Computed values

PET-OMat-S (machine-learned potential) predicts that Os2RbS6 (space group Fd-3m, No. 227) (remark: without LO-TO splitting) has a highest zone-center phonon frequency of 437 cm-1.

GGA-PBEsol predicts that AgPdSn (space group I4/mmm) (remark: without LO-TO splitting) has a highest zone-center phonon frequency of 189 cm-1.

rigid-ion Morse (force field) gives Al2O3 (space group R3m, No. 160) (remark: without LO-TO splitting) a highest zone-center phonon frequency of 883 cm-1. As measured, Al2O3 (corundum, R-3c) has a highest zone-centre phonon of 751 cm⁻¹ (ceramic, Raman backscattering).

PET-OMat-S (machine-learned potential) predicts that a 2D sheet of CuTe (biaxially strained in plane by +3%) (remark: without LO-TO splitting) has a highest zone-center phonon frequency of 180 cm-1.

GGA-PBEsol gives HfBaN2 (space group R3m, No. 160) ((0001) in-plane biaxial strain of +2.4%) (remark: without LO-TO splitting) a highest zone-center phonon frequency of 786 cm-1.

DFT-LDA predicts that TiPbO3 (space group P4mm, No. 99) (remark: without LO-TO splitting) has a highest zone-center phonon frequency of 615 cm-1. In the lab, it shows a highest zone-centre phonon of 626.8 cm⁻¹ (tetragonal perovskite, ceramic, 300 K, unpolarised Raman).

GGA-PBEsol gives LaCa2 (space group Fd-3m, No. 227) (remark: without LO-TO splitting) a highest zone-center phonon frequency of 247 cm-1.

GGA-PBEsol predicts that Mg2ZnO3 (space group Immm) (-2.4% biaxial strain in the (010) plane, other dimensions held) (remark: without LO-TO splitting) has a highest zone-center phonon frequency of 536 cm-1.

MEAM (force field) predicts that MnFe7 (space group P2/m) (remark: without LO-TO splitting) has a highest zone-center phonon frequency of 273 cm-1.

PET-OMat-S (machine-learned potential) predicts that D022 Al3Ta (space group I4/mmm, No. 139) ([001] axis strained uniaxially by +2%) (remark: without LO-TO splitting) has a highest zone-center phonon frequency of 349 cm-1.

GGA-PBEsol gives vacancy-ordered double perovskite Cs2TeCl6 (space group Fm-3m) (remark: without LO-TO splitting) a highest zone-center phonon frequency of 281 cm-1. Experiment gives it a highest zone-centre phonon of 286 cm⁻¹ (powder, Raman).

GGA-PBE predicts that Ge6SiO8 (space group P6_3mc, No. 186) (remark: without LO-TO splitting) has a highest zone-center phonon frequency of 850 cm-1.